In the lab, ZnAl2O4 (Fd-3m) shows a volume of 9.44 Å³/atom (diffraction). We ran rigid-ion Morse (force field) on zinc aluminate spinel (space group No. 227) and found that its cell volume per atom is 9.3 Å3/atom. We ran SCAN on HfNbAlC (space group No. 187) (remark: doubtful: it includes the strain energy of another functional's geometry) and found that its ΔH_f is -0.69 eV per atom. When Ca3Ag3As2P (space group No. 174) is calculated with DFT-PBEsol, the volumetric mass density is 5.720 g/cm3 and the mean nearest-neighbour distance is 2.755 Å. We ran PBE+D3(BJ) on GeSSe (space group P3m1) and found that its cell volume per atom is 20.7 Å3/atom. When a 2D form of ordered SnS1.5Se0.5 is calculated with WC, the orientationally averaged effective hole mass (harmonic average) is 0.456 m_e. When In2BP2As (space group No. 156) is calculated with DFT-PBEsol, the ΔH_f is 0.16 eV per atom. As measured, unstrained AgBr (Fm-3m) has a hole mass of 0.79 m_e (single crystal, polaron mass; one of two values from band anisotropy, cyclotron resonance). When rock-salt silver bromide (+1% (111) biaxial strain, out-of-plane dimension fixed) is calculated with WC (remark: doubtful), the orientationally averaged effective hole mass (harmonic average) is 0.510 m_e. We ran rev-vdW-DF2 on SnGe3Se4 (space group Pm) and found that its orientationally averaged effective hole mass (harmonic average) is 0.360 m_e. When Ba3Mg2Hf3Bi10 (space group No. 38) is calculated with PET-OMat-S (machine-learned potential), the ΔH_f is -0.21 eV per atom. Measurements on SnSSe (alloy, P-3m1) find a band gap of 1.59 eV (nanostructure, diffuse reflectance). When SnSSe (space group P3m1) (on the lattice of GeSSe) is calculated with LDA (VWN) (remark: doubtful: the gap is so narrow that the bands may be crossed or inverted), the calculated energy band gap is 0.07 eV. When Hf2CrN3 (space group I4/mmm) is calculated with DFT-PBE, the DOS near E_F (about ±0.2 eV) is 0.347 states/eV per atom, the DOS spin polarization near E_F is 6.99 % and the maximum site-projected spin moment is 2.592 μB. We ran PET-OMAD-S (machine-learned potential) on ordered W0.375Mo0.625N (space group No. 164) ((0001)-plane biaxial strain: -3%) and found that its E(ε) − E(0) is 37.50 meV/atom and its average in-plane stress (tensile positive) is -21.53 GPa. Experiment gives ReSTe (F-43m) a volume of 21.19 Å³/atom (diffraction). We ran rev-vdW-DF2 on ReSTe (space group No. 160) and found that its cell volume per atom is 21.2 Å3/atom. In the lab, ZrGeO4 (I41/a) shows a volume of 10.41 Å³/atom (diffraction). When zirconium germanate (ZrGeO4) (space group No. 125) is calculated with DFT-PBEsol, the cell volume per atom is 10.3 Å3/atom. As measured, unstrained AlTaO4 (C2/m) has a volume of 11.73 Å³/atom (diffraction). We ran DFT-PBE on AlTaO4 (space group C2/m) (-0.75% biaxial strain in the (001) plane) and found that its cell volume per atom is 12.0 Å3/atom. When C14 Laves phase NbFe2 (space group No. 194) is calculated with DFT-PBEsol, the DOS near E_F (about ±0.4 eV) is 1.399 states/eV per atom, the DOS spin polarization near E_F is -5.33 % and the maximum site-projected spin moment is 1.319 μB. We ran DFT-PBEsol on Ti3Co3SnSi2 (space group No. 189) and found that its ΔH_f is -0.67 eV per atom. We ran rev-vdW-DF2 on BaPbO2 (space group No. 28) (under uniaxial strain of +3% in the [100] direction, other dimensions fixed) (remark: doubtful) and found that its E(ε) − E(0) is 5.260 meV/atom. When Ba2CaTi3O9 (space group No. 38) ((001)-plane biaxial strain: -1.5%) is calculated with DFT-PBE, the E(ε) − E(0) is 6.044 meV/atom and the average in-plane stress (tensile positive) is -4.990 GPa. We ran DFT-PBE on TbFe8NiSi2 (space group No. 141) and found that its a-axis lattice constant is 9.960 Å and its lattice constant c is 6.192 Å. We ran HSE06@PBE on PbSnF2I2 (space group P4mm) and found that its calculated minimum direct energy gap is 2.538 eV. We ran DFT-PBEsol on Zn6S5Se (space group No. 156) (-3% (0001) biaxial strain, out-of-plane dimension fixed) and found that its conduction-band effective mass is 0.17 m_e. When ordered AlAs0.5Sb0.5 (space group No. 21) (under uniaxial strain of -4.5% in the [100] direction, other dimensions fixed) is calculated with DFT-PBE, the calculated minimum direct energy gap is 1.174 eV. We ran DFT-PBEsol on CdZnNbVO7 (space group No. 1) ((001)-plane biaxial strain: -3%) (remark: doubtful) and found that its orientationally averaged effective hole mass (harmonic average) is 2.415 m_e. We ran PBE+D3(BJ) on ZrSnS4 (space group No. 10) (at 1.5 GPa) and found that its cell volume per atom is 21.3 Å3/atom. We ran DFT-PBE on Ruddlesden–Popper bilayer strontium ruthenate (space group No. 139) (-2% uniaxial deformation along [100]) (remark: doubtful) and found that its E(ε) − E(0) is 5.020 meV/atom. When a 2D form of lithium gallium telluride (LiGaTe2) is calculated with DFT-PBEsol, the vertical height h between the lowest and highest atoms is 6.571 Å and the a-axis lattice constant is 3.454 Å. We ran DFT-PBEsol on ZrMnSn2 (space group No. 25) ((100)-layered antiferromagnetic order) and found that its DOS near E_F (about ±0.4 eV) is 0.814 states/eV per atom, its maximum site-projected spin moment is 3.238 μB and its total energy relative to the ferromagnetically initialized calculation is 52.12 meV per Mn atom. We ran DFT-PBE on ordered Al0.75In0.25Sb (space group No. 215) and found that its volumetric mass density is 4.477 g/cm3, its mean nearest-neighbour distance is 2.725 Å, its a-axis lattice constant is 6.327 Å and its mean distance d_avg of the 4 nearest atoms from the Sb site is 2.741 Å. We ran DFT-r2SCAN on Y2HfTiO7 (space group No. 8) (at 10 GPa) and found that its longest Y–X distance (X = first-shell neighbor) is 2.594 Å and its ΔV/V is -6.452 %. We ran DFT-PBE on In6P4SbAs (space group No. 5) (strained +3.6% in shear between [100] and [010]) and found that its mean nearest-neighbour distance is 2.611 Å, its shortest P nearest-neighbour distance is 2.578 Å and its longest P–X distance (X = first-shell neighbor) is 2.629 Å. We ran PBE+D4 on Na6Se2O8FCl (space group Fm-3m) and found that its ΔH_f is -1.62 eV per atom.